- monoclinic ZrI₄ (zirconium iodide) (No. 13), uniaxial strain ∥ [100]: -2.4%: LDA strain energy E_s 1.146 meV/atom, uniaxial stress (+ tensile, − compressive) -0.395 GPa
- Co2PtNi (Pmmm): LAK net spin moment 1.26 μB/atom
- trigonal ordered CrW₀.₅Mo₀.₅N₂ (No. 156), +0.8% (0001) biaxial strain: PBE a 2.803 angstrom, c-axis length 21.80 angstrom, density ρ 9.848 g/cc, average nearest-neighbor distance ⟨d_NN⟩ 2.093 angstrom, smallest first-neighbour distance of nitrogen 2.046 angstrom, maximum first-shell bond length around nitrogen 2.209 angstrom
- 3C-SiC (F-43m), +0.75% uniaxial strain along [110]: GFN1-xTB (tight binding) volume 11.3 Å³ per atom; vs expt.: unstrained SiC (F-43m): volume = 10.35 Å³/atom (diffraction)
- hexagonal WSnSe₄ (tungsten tin selenide) (No. 187), +2.4% (0001) biaxial strain: rev-vdW-DF2 strain along the (0001) plane normal -2.595 %
- monoclinic Pt₃NiGe₂Si₂ (No. 6), +3% shear deformation between [010] and [100]: PBEsol computed VBM–CBM gap 0.00 eV
- CdI2-type SnSe₂, -1% (0001) biaxial strain: HSE06@PBE computed VBM–CBM gap 0.98 eV; vs expt.: SnSe2 (P-3m1): band gap = 1.0 eV (n-type)
- hexagonal LuAgSn intermetallic (No. 189): PBEsol formation energy from the elements -0.55 eV/atom
- GeSi2 (I-4m2): MACE-MPA-0 (machine-learned potential) lowest optical phonon frequency at Γ (imaginary shown as negative) 105.4 cm-1
- orthorhombic ordered Sn₀.₅Ge₀.₅O₂ (No. 65), +5.4% shear deformation between [001] and [010]: rigid-ion Morse (force field) strain energy E_s 8.715 meV/atom, shear stress τ 4.894 GPa
- hexagonal Fe₃Sn intermetallic (No. 194), ferromagnetic: RPBE electronic density of states near the Fermi level (within about 0.2 eV) 0.598 states/eV per atom, degree of spin polarisation around E_F -3.57 %, largest single-site spin moment (m_max) 2.352 μB; vs expt.: Fe3Sn (P63/mmc): ordered moment = 2.27 μB (single crystal, for Fe, 2 K, SQUID saturation magnetisation per Fe)
- orthorhombic Ba₂CaAs₂ (barium calcium arsenide) (No. 36), +2.4% (001) biaxial strain: PBEsol computed VBM–CBM gap 0.92 eV
- ZrSnS₄ (zirconium tin sulfide), 2D form: PET-MAD-S 1.6 (machine-learned potential) (remark: without LO-TO splitting) highest-frequency Γ mode without LO–TO splitting 352 cm-1
- monoclinic ordered W₀.₂₅Mo₀.₇₅S₀.₇₅Te₁.₂₅ (No. 6), under 4 GPa pressure: GW (G0W0 from PBE) computed VBM–CBM gap 0.75 eV
- tetragonal PbTiO₃, +0.8% (110) biaxial strain: PBEsol (remark: doubtful) effective mass of electrons 0.86 m_e
- monoclinic ordered Hf₀.₅Zr₀.₅S₂ (No. 12): rev-vdW-DF2 computed lowest direct band-gap energy E_dir 0.794 eV